Calculated properties

According to PBEsol, C38-type manganese aluminum germanide has a cell parameter a of 3.848 Å, a lattice parameter c of 5.827 Å, a density of 5.949 g/cm3, a mean nearest-neighbour (NN) spacing of 2.506 Å, a shortest Al–neighbor distance in the first coordination shell of 2.519 Å and a distance from Al to its farthest first-shell neighbor of 2.723 Å. When it is measured, a = 3.914, c = 5.933 Å (Cu2Sb type) and the density is 5.65 g/cm³ (tetragonal). According to r2SCAN, Cr3WTi2C6 [C2/m] (-1.5% uniaxial strain along [010]) has a cell parameter a of 5.286 Å, a lattice constant b of 8.982 Å, a lattice parameter c of 5.127 Å, a density of 7.369 g/cm3, a mean nearest-neighbour (NN) spacing of 2.103 Å and a shortest Cr–neighbor distance in the first coordination shell of 2.089 Å. At the r2SCAN level, BeZnGe2As4 [I-42m] shows a cell parameter a of 5.540 Å, a lattice parameter c of 10.99 Å, a density of 5.112 g/cm3 and a mean nearest-neighbour (NN) spacing of 2.322 Å. At the PBEsol level, Fe6PtPd [Cm] shows a cell parameter a of 10.39 Å, a lattice constant b of 7.338 Å, a lattice parameter c of 8.211 Å, a density of 10.68 g/cm3, a mean nearest-neighbour (NN) spacing of 2.588 Å and a lattice angle β of the conventional cell of 108.4 °. According to r2SCAN, Hf4Ag3AuCu16 [P-43m] (at 1.5 GPa) has a cell parameter a of 6.876 Å, a density of 11.50 g/cm3, a mean nearest-neighbour (NN) spacing of 2.564 Å, a shortest Cu–neighbor distance in the first coordination shell of 2.423 Å, a distance from Cu to its farthest first-shell neighbor of 2.447 Å and a volume change of -0.883 %. At the r2SCAN+rVV10 level, Ge3Bi2Te6 [R3m] (-0.75% uniaxial strain along [11-20]) shows a cell parameter a of 4.241 Å, a lattice parameter c of 64.86 Å, a density of 6.948 g/cm3, a mean nearest-neighbour (NN) spacing of 2.930 Å, a shortest Bi–neighbor distance in the first coordination shell of 3.037 Å and a distance from Bi to its farthest first-shell neighbor of 3.250 Å. As measured, unstrained Ge3Bi2Te6 (R3m) has a density of 7.15 g/cm³ (directly measured density). As measured, unstrained Ge3Bi2Te6 (R3m) has a = 4.273 Å (powder X-ray diffraction). According to HSE06, Ag5PO4F2 [Amm2] (-1.5% uniaxial strain along [100]) has a cell parameter a of 6.707 Å, a lattice constant b of 9.256 Å, a lattice parameter c of 5.624 Å, a density of 6.395 g/cm3, a mean nearest-neighbour (NN) spacing of 1.990 Å and a shortest F–neighbor distance in the first coordination shell of 2.320 Å. According to r2SCAN+D3(BJ), Bi3Se4 [R-3m] has a cell parameter a of 4.321 Å, a lattice parameter c of 37.76 Å, a density of 7.692 g/cm3, a mean nearest-neighbour (NN) spacing of 2.903 Å, a shortest Se–neighbor distance in the first coordination shell of 2.850 Å and a distance from Se to its farthest first-shell neighbor of 3.170 Å. Experiment gives it a = 4.22, c = 40.4 Å (diffraction). At the PBE+U level, EuAg2Cu9 [P6_3/mmc] shows a cell parameter a of 5.075 Å and a lattice parameter c of 16.07 Å. According to r2SCAN, InGa5P2Sb4 [P3m1] (-0.75% biaxial strain in the (0001) plane) has a cell parameter a of 4.181 Å, a lattice parameter c of 21.05 Å, a density of 5.276 g/cm3, a mean nearest-neighbour (NN) spacing of 2.532 Å, a shortest P–neighbor distance in the first coordination shell of 2.370 Å and a distance from P to its farthest first-shell neighbor of 2.512 Å. According to r2SCAN+rVV10, NiN4H6O4 [C2/m] (remark: doubtful: two programs disagree under rev-vdW-DF2) has a cell parameter a of 7.160 Å and a lattice parameter c of 4.394 Å. According to PBE+U, Ni2Mn3GaO8 [P2/c] has a cell parameter a of 6.127 Å, a lattice constant b of 6.121 Å, a lattice parameter c of 10.19 Å and a lattice angle β of the conventional cell of 126.0 °.